With SevenNet-0 (machine-learned potential), we obtain for In3GaN3As in P3m1 (+2% biaxial strain in the (11-20) plane) (remark: doubtful: it relaxed to a cell whose proportions differ from the given one's by over 8%) a lowest optical phonon frequency at Γ (imaginary shown as negative) of 30.81 cm⁻¹.

Calculations on TaN in P6_3/mmc with optB88-vdW yield an atomic volume of 11 Å³ per atom. Experimentally, it has a volume of 9.89 Å³/atom (diffraction).

Calculations on ordered In0.25Sc0.25Al0.5N in Pm with mBJ yield a me* of 0.33 m_0.

Calculations on Cs2CO3 in P63/mcm (on the lattice of Tl2CO3) with DFT (PBE) yield a directionally averaged hole effective mass (harmonic mean) of 1.305 m_0.